We ran PBE+D3(BJ) on trigonal ordered CaBr0.5I1.5 (P3m1, no. 156) and found that its direction-averaged hole mass mh (harmonic mean) is 0.762 m_0, its isotropic shear modulus μ (Hill approximation) is 7.79 GPa, its aggregate Young's modulus Y (VRH) is 19.81 GPa, its C11 is 32.24 GPa and its C12 is 10.05 GPa. In the lab, unstrained AgAsS2 (R-3) shows a volume of 21.44 Å³/atom (diffraction). When AgAsS2 (R-3) (+1% biaxial strain in the (0001) plane) is calculated with DFT (PBEsol), the V/N is 20.5 Å^3/atom.